Compound  Symmetry  Case  Functional  Remark  Result  observed
BiNbS2Se2  No. 6  ultrathin sheet, 3 layers  DFT-LDA  doubtful  electron affinity 5.57 eV  -
MoNbSe4  No. 187  -  GFN1-xTB (tight binding)  -  density of states within about 0.4 eV of the Fermi level 0.553 states/eV per atom  -
In6Se5S  Cm  -  PBE+D3(BJ)  -  electron effective mass 0.08 m_e  -
Ni5CuAl6  No. 65  (010) slab, 18.3 Å film  DFT (PBEsol)  -  theoretical band gap 0.00 eV  -
BiSbTe3  -  ultrathin sheet  PBE+D3(BJ)  -  ionization potential 5.07 eV  -
Mn2IrGe  No. 216  -  DFT (PBEsol)  -  density of states within about 0.4 eV of the Fermi level 0.706 states/eV per atom; spin polarisation near the Fermi level 79.80 %; largest spin moment on one atom 2.880 μB  -
Sb2Te3  No. 166  ultrathin sheet, 3 layers  r2SCAN+rVV10  -  theoretical band gap 0.29 eV  bulk Sb2Te3 (layered quintuple-layer structure, R-3m): band gap = 0.2 eV (scanning tunneling spectroscopy)
matlockite-type LaOCl  -  (100) slab, 6.2 Å film  DFT (PBE)  -  surface energy 0.68 J/m2  -
antifluorite Li2Se  -  (111) slab, 17.2 Å film  r2SCAN meta-GGA  -  ionization potential 4.76 eV  -
SrCaO2  No. 187  (11-20) slab, 3.4 Å film  DFT (PBE)  doubtful: it includes the strain energy of another functional's geometry  surface energy 0.71 J/m2  -
Sn2GeSi21  No. 8  -  DFT (PBEsol)  -  formation energy 0.06 eV/atom  -
defect chalcopyrite CdAl2Te4  I-4  Au substituting for Cd, 1 in 5  DFT (PBE)  doubtful  net spin moment of the cell 0.239 μB; largest spin moment on one atom 0.030 μB  -
SnBiSbTe4  No. 160  ultrathin sheet, 2 layers  revTPSS  -  theoretical smallest direct gap 0.463 eV  -
HfSi7C8  Pm  N substituting for C (site 6 of 8), 12.5% N  DFT (PBEsol)  -  lattice constant a 5.435 Å; lattice constant b 3.126 Å; lattice constant c 10.23 Å; mean distance from the doped site to its 4 nearest neighbours 1.934 Å; change in volume per atom -0.908 %  -
Bi2Sb2SeTe5  No. 8  neutral Sb vacancy (next to 3 Se and 3 Te), 30-atom cell  r2SCAN+rVV10  doubtful  net spin moment of the cell 0.013 μB; largest spin moment on one atom 0.001 μB  -
Zn3InAlO6  No. 160  -  HSE06@PBE  -  theoretical widest gap near the Fermi level 3.194 eV; theoretical gap between filled and empty levels 3.194 eV  -
In4Sb3As  No. 215  -  DFT (PBEsol)  -  formation energy -0.09 eV/atom  -
Te  No. 221  (001) slab, 9.6 Å film  r2SCAN meta-GGA  -  density of states within about 0.2 eV of the Fermi level 0.641 states/eV per atom  -
YNbO4  No. 13  (001) slab, 5.3 Å film  r2SCAN meta-GGA  -  mean distance to the nearest neighbour 1.924 Å; distance between the film's outermost nuclei 4.554 Å; shortest distance between two atoms 1.833 Å  -
galena (PbS)  No. 225  In-for-Pb substitution, 12.5% In  HSEsol  doubtful: the step to a band edge, which was taken from another method's bands, may not hold here  theoretical gap between filled and empty levels 0.000 eV  -
RuNiGe4  No. 166  neutral Ni vacancy, 24-atom cell, from the pure elements  r2SCAN meta-GGA  doubtful: it includes the strain energy of another functional's geometry  formation energy 1.12 eV  -
Ni2GeSi  No. 11  Co-for-Ni substitution (site 1 of 2), 25% Co  r2SCAN meta-GGA  -  density of states within about 0.4 eV of the Fermi level 0.295 states/eV per atom  -
Sc2InN3  No. 12  (100) slab, 13.6 Å film  DFT (PBEsol)  -  surface energy 1.06 J/m2  -
TaSnSe4  No. 12  ultrathin sheet, 1 layer  PBE+D3(BJ)  -  cleavage energy 0.46 J/m2  -